First-principles data

Crystal; Symmetry; System; Theory; Remark; Result; observed
BiBa4Cl5; Immm, No. 71; -; r²SCAN+D3(BJ)-ATM; without LO-TO splitting; ω_max(Γ) 182 1/cm; -
zinc-blende ZnSe; F-43m; +1.12% shear strain between [110] and [001]; vdW-DF-C09; -; "elastic strain energy 0.197 meV/atom; τ 0.446 GPa"; -
SbAsBi6; R3m, No. 160; -; DFT (PBEsol); without LO-TO splitting; ω_max(Γ) 147 1/cm; -
HfSn2GeO8; Cmm2; -; evGW0@r²SCAN; -; calculated smallest valence-to-conduction band gap at the same k-point 4.108 eV; -
ZrS2Br2; C2/m, No. 12; -1% (001) biaxial strain; BEEF-vdW; -; average volume per atom 28.5 Å³/atom; -
Sn3SiGe; R3m, No. 160; -; HISS; doubtful: the gap is so narrow that the bands may be inverted; effective mass of electrons 0.04 m₀; -
Ga2Al2PAs3; Amm2; -; HSE06 hybrid DFT; -; calculated smallest valence-to-conduction band gap at the same k-point 1.876 eV; -
Ta6O; C2/m; at 15 GPa; r2SCAN meta-GGA; -; "maximum distance from O to its first-shell neighbors 2.214 Å; volume change -5.674 %"; -
Nb4TeS7; P3m1, No. 156; -; rSCAN; -; calculated band gap 0.00 eV; -
GaInAg; Ima2, No. 46; -; DFT (PBEsol); -; "mean density of states in a window of roughly ±0.2 eV centred on EF 0.385 states/eV per atom; GH 22.04 GPa; VRH-averaged elastic modulus E 60.03 GPa; unscreened plasma energy averaged over polarisation directions 7.618 eV; ρ × λ (directional average) 9.648 10⁻¹⁶ Ω m²; ν (Hill average) 0.362"; -
CaZr2Ir2; Fmmm; -; r²SCAN+SOC; -; average volume per atom 22.4 Å³/atom; -
MgYAu2Cd2; P-3m1; +1.5% biaxial strain in the (0001) plane, other dimensions held; DFT (PBEsol); -; "mean density of states in a window of roughly ±0.2 eV centred on EF 0.499 states/eV per atom; elastic strain energy 6.952 meV/atom; average in-plane normal stress (+ tensile, − compressive) 3.424 GPa"; -
MgCa3N; Pm-3m, No. 221; -; HSE12+SOC; -; calculated band gap 0.00 eV; -
Ni2LaBaAs2; P-3m1, No. 164; -; r2SCAN meta-GGA; -; lowest optical phonon frequency at Γ (imaginary shown as negative) 71.97 1/cm; -
Ta4Cr; R-3m; -; r²SCAN+rVV10; -; mean density of states in a window of roughly ±0.2 eV centred on EF 1.056 states/eV per atom; -
rutile germania; -; -0.8% uniaxial deformation along [001]; evGW@r²SCAN; -; calculated band gap 4.96 eV; unstrained GeO2 (rutile, P42/mnm): band gap 4.68 eV (10 K, optical absorption)
CaMn2P2; P21/m; -; r2SCAN meta-GGA; -; net magnetic moment μ 1.50 Bohr magnetons per atom; -
AlTlPAs; P-4m2, No. 115; -; DFT (PBEsol); -; ΔHf -0.13 eV/atom; -
Rh3W; Pm-3m, No. 221; -; DFT-LDA; -; "elastic stiffness c44 215.8 GPa; ν (Hill average) 0.271; longitudinal sound speed in the polycrystalline material 6.240 km s⁻¹; isotropic aggregate VS 3.496 km s⁻¹; Debye temperature derived from elastic moduli 484.2 K"; -
Ga2InN3; Imm2, No. 44; -; PET-MAD-S 1.6 (machine-learned potential); -; average volume per atom 12.6 Å³/atom; -
Al4Pt2Co; R-3m, No. 166; (0001)-plane biaxial strain: +2.4%, cell clamped out of plane; DFT-LDA; -; mean density of states in a window of roughly ±0.2 eV centred on EF 0.213 states/eV per atom; -
alpha-diplatinum silicide; -; -; DFT-LDA; -; "mean density of states in a window of roughly ±0.2 eV centred on EF 0.246 states/eV per atom; mean Fermi speed 10.59 10⁵ m/s"; -
rocksalt lanthanum monosulfide; -; -; r²SCAN-L; -; mean density of states in a window of roughly ±0.4 eV centred on EF 0.560 states/eV per atom; -
InCu2Rh; I-4m2, No. 119; -; DFT (PBEsol); -; "mean density of states in a window of roughly ±0.2 eV centred on EF 0.348 states/eV per atom; mean Fermi speed 7.343 10⁵ m/s; GH 48.09 GPa; VRH-averaged elastic modulus E 131.5 GPa; elastic stiffness c11 196.3 GPa; elastic stiffness c12 142.8 GPa"; -